Within r²SCAN, TaVO5 (P4/n) is found to have a V/N of 13.0 Å3/atom. When TaVO5 (Pnma) is measured, the volume is 16.19 Å³/atom (diffraction).
BaTiS3 (Cmc21, orthorhombic) was studied in GGA-PBE, where its net magnetic moment μ equals 0.00 μ_B/atom.
Within r²SCAN+rVV10, TlBi2O4Br (Pba2, orthorhombic) is found to have a mass density of 8.86 g cm⁻³, a decomposition energy (negative if stable) of 197 meV atom⁻¹ and a cohesive energy Ec of 3.54 eV per atom.
Within r²SCAN, RbK(BF4)2 (R-3m, rhombohedral) is found to have a bulk modulus B of 19 GPa.
Within r²SCAN+U, Ca2CoFeO5 (Ima2, orthorhombic) is found to have an E_form of -2.29 eV per atom.
ZnAl2S4 (Fd-3m) was studied in HSE06, where its E_form equals -1.18 eV per atom.
Within r²SCAN+U, FeCr2Cl6 (Pnnm, orthorhombic) is found to have a mass density of 3.05 g cm⁻³ and a decomposition energy (negative if stable) of 23 meV atom⁻¹.
PH4Cl (P4/nmm, tetragonal) was studied in r²SCAN+D4, where its mass density equals 1.70 g cm⁻³ and its decomposition energy (negative if stable) equals -86 meV atom⁻¹.
NaMnWCl6 (P312, trigonal) was studied in r²SCAN+U, where its V/N equals 24.6 Å3/atom.
LiSmAs (P4/nmm, tetragonal) was studied in GGA-PBE, where its mass density equals 6.23 g cm⁻³ and its DOS at the Fermi level equals 0.49 per eV per atom.
ZrRuSi (Pnma, orthorhombic) was studied in r²SCAN, where its V/N equals 16.1 Å3/atom. Measurements on ZrRuSi (P-62m) find a volume of 15.78 Å³/atom (diffraction).
Within optB86b-vdW, NaBiPoI2 (R3m) is found to have a net magnetic moment μ of 0.00 μ_B/atom.
Within r²SCAN+U fit to orders, mean field, RbCrCl3 (P3121, trigonal) (transition: Curie) is found to have a mean-field TC from exchange constants fitted to the energies of magnetic configurations of 458 K.
TlLuMg3S5 (P2/m, monoclinic) was studied in r²SCAN+rVV10, where its computed bandgap energy equals 1.99 eV.
PaCo3B2 (P6/mmm) was studied in r²SCAN, where its largest site-resolved magnetic moment equals 0.45 μB, its volume magnetization μ0M equals 0.13 T, its spin polarization ratio at the Fermi energy (absolute value) equals 29 % and its energy advantage of parallel spin alignment over the best alternative arrangement equals 11.1 meV per magnetic atom.
Within r²SCAN, PbHgF6 (P312, trigonal) is found to have a mass density of 6.75 g cm⁻³, a decomposition energy (negative if stable) of -9 meV atom⁻¹ and a cohesive energy Ec of 2.97 eV per atom.
Ta5Ir4Pd (P4/mmm) was studied in r²SCAN, where its mass density equals 18.64 g cm⁻³, its cohesive energy Ec equals 7.82 eV per atom and its DOS at the Fermi level equals 0.64 per eV per atom.
Within r²SCAN, RbLiMoO4 (Cc, monoclinic) is found to have a mass density of 3.25 g cm⁻³, a decomposition energy (negative if stable) of -13 meV atom⁻¹ and a cohesive energy Ec of 5.07 eV per atom.
rock-salt YS (Fm-3m) was studied in r²SCAN, where its shear modulus μ equals 48 GPa and its elastic modulus equals 125 GPa. When it is measured, the shear modulus is 48.9 GPa (from the elastic constants, on a single crystal) and the Young's modulus is 125.5 GPa (single crystal, isotropic average of ultrasonic single-crystal elastic constants).
Li3Co3Te2O12 (P-1) was studied in r²SCAN+rVV10 (remark: the magnetic order is undecided), where its largest site-resolved magnetic moment equals 2.90 μB, its volume magnetization μ0M equals 0.24 T and its energy advantage of parallel spin alignment over the best alternative arrangement equals 0.0 meV per magnetic atom.
Within r²SCAN, ZrRh3B2 (P6/mmm, hexagonal) is found to have a V/N of 12.6 Å3/atom.
Within HSE06, UOI4 (I4/m) is found to have a computed bandgap energy of 1.24 eV.
CdZn(OH)4 (Pc, monoclinic) was studied in r²SCAN+D4, where its net magnetic moment μ equals 0.00 μ_B/atom.
Ca3BiI3 (Pm-3m) was studied in DD-r²SCANH with spin-orbit coupling, where its computed bandgap energy equals 1.98 eV.